Formula  Symmetry  System  Functional  Volume per atom [Å³/atom]  measured
Cd3SSeTe  P3m1  -  Stillinger-Weber (force field)  28.6  -
InB7N7P  Imm2  -  PBE+D3(BJ)  10.9  -
B2 IrAl  Pm-3m  at 4 GPa  revTPSS  13.2  -
rutile NbO2  P42/mnm  -  PBE  11.9  NbO2 (I41/a): volume 11.71 Å³/atom (diffraction)
Zr3Al3C5  P63/mmc  -  r²SCAN  12.2  -
ordered Ca0.5Sr0.5TiO3  Pmm2  -  PBE  12.3  -
HfAu3  R-3m  -  r2SCAN+rVV10  18.1  -
Fe2Co3Ag3  P4mm  +0.75% uniaxial strain along [001]  PET-OMat-S (machine-learned potential)  13.9  -
Sr3Mg2Gd2Sb6  Pbam  -  PBE+U  32.3  -
Ru7Rh3  P-6m2  -  SevenNet-0 (machine-learned potential)  14.1  -
wurtzite CdTe  -  (0001) plane strained biaxially by +1%  revPBE  37.6  unstrained CdTe (F-43m): volume 34.01 Å³/atom (diffraction)
HgCd3S2Se2  P3m1  +3% biaxial strain in the (0001) plane  PBEsol  27.5  -
rock salt HfC  -  -  PBE  12.6  -
HfNb3N4  Pm-3m  -  PBEsol  10.7  -
CuSe  P4/nmm  -  r2SCAN+D3(BJ)  18.7  CuSe (P63/mmc): volume 19.31 Å³/atom (diffraction)
MgGeN2  P3m1  -  PBE  12.3  -
cubic BaZrO3  Pm-3m  -  SevenNet-l3i5 (machine-learned potential)  15.4  volume 14.73 Å³/atom (diffraction)
C40 VSi2  -  -1.5% [11-20] uniaxial strain  PBE  12.6  unstrained VSi2 (P6422): volume 12.82 Å³/atom (diffraction)
TaWS2Se2  P3m1  (0001) plane strained biaxially by +2.4%  PBE+D3(BJ)  20.1  -
CdSnZnO3  P4mm  -  rev-vdW-DF2  15.6  -
SiO2  P3121  (0001) plane strained biaxially by +2.4%  r²SCAN  13.2  unstrained SiO2 (P3121): volume 12.58 Å³/atom (diffraction)
fcc Al  -  -  PW91  16.6  volume 16.60 Å³/atom (diffraction)
CdIn2SnO6  P-6m2  -  PBEsol  13.8  -
SbIn2Bi3  P-6m2  (10-10) plane strained biaxially by +3%  PBE  32.8  -